Simulation summary

1. dolomite (calcium magnesium dicarbonate): HSEsol calculated VBM–CBM gap 7.21 eV
2. Na₂CdGe₂Se₆ (#9): AM05 calculated VBM–CBM gap 1.51 eV
3. potassium tantalum oxide (#221), using the r²SCAN-relaxed structure: DD-r2SCANH with spin-orbit coupling calculated VBM–CBM gap 4.12 eV; vs experiment: band gap 3.5 eV (n-type)
4. tetragonal TlSe (I4/mcm), on the r2SCAN+rVV10 structure: G0W0 from r2SCAN calculated VBM–CBM gap 0.71 eV; vs experiment: band gap 0.74 eV (298 K)
5. 2-MnP4 (P-1): r2SCAN0 calculated VBM–CBM gap 2.53 eV; vs experiment: MnP4 (monoclinic 8-layer (8L), C2/c): band gap 0.28 eV (single crystal, thermal gap, twice the resistivity activation energy, resistivity vs temperature)
6. Bi7O5F11 (C2): r2SCAN+rVV10, corrected for spin-orbit coupling calculated VBM–CBM gap 3.94 eV; vs experiment: band gap 4.05 eV (UV-vis diffuse reflectance)
7. TlAsSe2 (P21/c), on the r2SCAN+rVV10 structure: G0W0 from r2SCAN, plus r2SCAN's shift by spin-orbit coupling calculated VBM–CBM gap 1.71 eV
8. SnGeS₃ (#14): HSEsol calculated VBM–CBM gap 2.15 eV; vs experiment: band gap 2.23 eV
9. spinel cadmium indium oxide (#227): HSE06 hybrid DFT calculated VBM–CBM gap 2.55 eV
10. Li2MoO3(TeO3) (P21/c): revPBE calculated VBM–CBM gap 3.06 eV
11. Sr-åkermanite (Sr2MgSi2O7) (P-421m): revTPSS calculated VBM–CBM gap 4.71 eV; vs experiment: optical gap 7.29 eV (powder, 10 K, host exciton peak in synchrotron VUV excitation spectrum)
12. Tl2Te3 (Cc), on the r2SCAN+rVV10 structure: evGW0 calculated VBM–CBM gap 0.79 eV; vs experiment: Tl2Te3 (C2/c): band gap 0.7 eV (single crystal, conductivity and Hall effect)